Calculated properties

* rhombohedral GaLaO3 (R-3c), +2.4% biaxial strain in the (0001) plane: PET-MAD-S 1.6+D3(BJ) (machine-learned potential) (remark: without LO-TO splitting) top zone-centre optical mode 669 1/cm
* zirconium titanium nitride (ZrTi2N3) (P-3m1, no. 164): PET-OMat-S (machine-learned potential) (remark: without LO-TO splitting) top zone-centre optical mode 553 1/cm
* β-HgS (F-43m, no. 216), using the CdS cell parameters: BLYP (remark: without LO-TO splitting) top zone-centre optical mode 154 1/cm; vs expt.: HgS (F-43m): highest zone-centre phonon 177 cm⁻¹ (film, optical spectra)
* palladium platinum sulfide (PdPtS2) (R3m, no. 160): rev-vdW-DF2 (remark: without LO-TO splitting) top zone-centre optical mode 304 1/cm
* CaC2-type LaC2: r2SCAN (remark: without LO-TO splitting) top zone-centre optical mode 1684 1/cm
* SbInSe2Te, two-dimensional (2D) nanosheet, in-plane εxx = εyy = +2%: PET-OMAD-S (machine-learned potential) (remark: without LO-TO splitting) top zone-centre optical mode 183 1/cm
* yttrium scandium indium phosphide (Y2Sc3InP6) (Cm, no. 8): PET-OMat-S (machine-learned potential) (remark: without LO-TO splitting) top zone-centre optical mode 323 1/cm
* PbGe3O8 (Cmmm), on the lattice of PbSn3O8: MACE-MPA-0 (machine-learned potential) (remark: without LO-TO splitting) top zone-centre optical mode 548 1/cm
* InAl2P3 (P3m1), +1% uniaxial strain along [1-100]: PBE (remark: without LO-TO splitting) top zone-centre optical mode 427 1/cm
* magnesium zinc oxide (Mg2ZnO3) (P-6m2, no. 187), uniaxial strain ∥ [1-100]: -1.2%: PBE (remark: without LO-TO splitting) top zone-centre optical mode 567 1/cm
* YIn2N3 (P-3m1): revPBE (remark: without LO-TO splitting) top zone-centre optical mode 536 1/cm
* Al2NP (R3m), -0.75% uniaxial strain along [0001]: PET-OMat-S+D3(BJ) (machine-learned potential) (remark: without LO-TO splitting) top zone-centre optical mode 656 1/cm
* 3R-GaSe, (0001) biaxial strain, ε = -1%: SevenNet-0+D3(BJ) (machine-learned potential) (remark: without LO-TO splitting) top zone-centre optical mode 291 1/cm; vs expt.: unstrained GaSe (γ, R3m): highest zone-centre phonon 307.4 cm⁻¹ (single crystal, 298 K, A1 mode, Raman scattering)
* Sc4InAlN6 (C2/m): r2SCAN (remark: without LO-TO splitting) top zone-centre optical mode 695 1/cm
* ScBN2 (P3m1, no. 156): PET-MAD-S 1.6 (machine-learned potential) (remark: without LO-TO splitting) top zone-centre optical mode 1119 1/cm
* CdHgSSe (P3m1), -0.8% uniaxial strain along [0001]: PBEsol+D3 (remark: without LO-TO splitting) top zone-centre optical mode 284 1/cm